monoclinic ordered In0.25Al0.75N (Cm, #8), [001] axis strained uniaxially by -1% by PBEsol → volume 11.6 Å³/atom
hexagonal ordered W0.25Mo0.75Se2 (P-6m2, #187) by rev-vdW-DF2 → formation energy -0.65 eV/atom
orthorhombic VLi2NaF8 (Cmcm, #63) by PBE+U → magnetic moment 0.00 μB/atom
hexagonal ZnSiN2 (P-6m2, #187) by PBE+D3(BJ) (remark: without LO-TO splitting) → highest zone-center phonon 719 cm-1
orthorhombic NbScGe2 (Amm2, #38) by PBE → density of states within about 0.2 eV of the Fermi level 0.577 states/eV per atom, mean Fermi velocity 3.553 10⁵ m/s
PbSi6C (P1) by PBEsol → formation energy 0.27 eV/atom
MnCoB2 (Pmn21), -0.8% uniaxial strain along [100] by PBE → density of states within about 0.2 eV of the Fermi level 0.512 states/eV per atom, spin polarisation near the Fermi level -44.37 %, largest spin moment on one atom 1.776 μB, energy relative to the unstrained cell 0.588 meV/atom, uniaxial stress, positive in tension -2.819 GPa
hexagonal MoWS2Se2 (P-6m2, #187), -4.5% (0001) biaxial strain by PBE+D3(BJ) → lattice constant a 3.067 Å, lattice constant c 12.67 Å, density 8.077 g/cm³, mean distance to the nearest neighbour 2.443 Å, shortest distance from S to its first shell of neighbours 2.392 Å, longest distance from S to its first shell of neighbours 2.392 Å
rhombohedral ordered ZnS0.2Te0.8 (R3m, #160) by PBE → volume 27.8 Å³/atom
tetragonal Al5Mn4Ta6 (P4_2/mnm, #136) by PBE → volume 15.6 Å³/atom
C14 Laves phase Fe2Ti by PET-OMat-S (machine-learned potential) → volume 12.7 Å³/atom [experiment: volume = 13.00 Å³/atom (diffraction)]
cubic Ti2EuSrO6 (Fm-3m, #225) by PET-OMat-S (machine-learned potential) → volume 12.2 Å³/atom